Experimentally, SiO2 (amorphous) has an electron mass of 0.5 m_e (film, tunnelling effective mass, thermally grown thin oxide, Fowler-Nordheim tunnelling).
Q: What does r2SCAN give for SiO₂ (P6₂22, No. 180)?
A: The mean electron effective mass is 0.52 electron masses.

Task: estimate the LDA result for Tl₂VCS (P6̄m2, No. 187) (nonmagnetic calculation).
Answer: volume 18.7 Å³ per atom

Q: What does PBE give for NbMoAl₆ (P6̄m2, No. 187)?
A: The density is 4.644 g/cm³, the mean distance to the nearest neighbour is 2.781 Å, the lattice constant a is 5.590 Å, the lattice constant c is 4.634 Å and the mean distance from the Al site to its 12 nearest neighbours is 2.808 Å.

Task: estimate the PBE+U result for NaV₃Fe₂O₈ (R3m, No. 160).
Answer: volume 11.6 Å³ per atom

Task: estimate the PBEsol result for FeCoNi₆ (P4/mmm, No. 123).
Answer: net magnetic moment 1.05 μB per atom

Q: What does rev-vdW-DF2 give for MoSeTe (P63mc)?
A: The computed band gap is 0.64 eV.

Task: estimate the PBEsol result for RuPtNi₂Ge₄ (Pm, No. 6) ((001) plane strained biaxially by +1.2%).
Answer: density of states within about 0.2 eV of the Fermi level 0.312 states/eV per atom, energy relative to the unstrained cell 3.047 meV/atom and mean in-plane stress, positive in tension 2.802 GPa

Q: What does PBEsol give for VMn₂Si (Fm3̄m, No. 225)?
A: The density of states within about 0.2 eV of the Fermi level is 0.715 states/eV per atom, the mean Fermi velocity is 2.435 10⁵ m/s, the spin polarisation near the Fermi level is -34.05 % and the largest spin moment on one atom is 0.518 μB.

Task: estimate the MACE-MPA-0 (machine-learned potential) result for CoSi (P6₃/mmc, No. 194).
Answer: energy relative to the P213 structure 258.4 meV/atom

Task: estimate the SevenNet-0 (machine-learned potential) result for Ni₃Sn₄ (C2/m, No. 12) ((001) plane strained biaxially by +0.5%).
Answer: energy relative to the unstrained cell 0.260 meV/atom and mean in-plane stress, positive in tension 0.460 GPa

Q: What does GFN1-xTB (tight binding) give for WMoS₂Se₂ (Cm, No. 8) (uniaxial strain ε = +1.6% along [010])?
A: The volume is 18.3 Å³ per atom.

Experiment gives Al0.75Ga0.25N (alloy, wurtzite, P63mc) a band gap of 5.25 eV (film, 300 K, deep-UV photoluminescence).
Q: What does HSE06@PBE give for ordered Al₀.₇₅Ga₀.₂₅N (P3m1, No. 156)?
A: The computed smallest direct gap is 4.457 eV.

In experiments on MgTiO3 (R-3), the highest zone-centre phonon is 714 cm⁻¹ (powder, 293 K, Raman spectroscopy).
Q: What does r2SCAN give for geikielite (MgTiO₃) (R3̄, No. 148) (remark: without LO-TO splitting)?
A: The highest zone-center phonon frequency is 717 cm⁻¹.

Task: estimate the PBEsol result for a sheet of Sc2In2SeS3Te2.
Answer: mean in-plane Young's modulus of the sheet 81.17 N/m

Q: What does PET-MAD-S 1.6 (machine-learned potential) give for Ag₂CuSn (Pmn2₁, No. 31) ((001) plane strained biaxially by -0.5%)?
A: The energy relative to the unstrained cell is 0.241 meV/atom and the mean in-plane stress, positive in tension is -0.464 GPa.

Q: What does MACE-MPA-0 (machine-learned potential) give for Ce2CoAgIn (Pmc21) (+2% biaxial strain in the (100) plane)?
A: The volume is 23.3 Å³ per atom.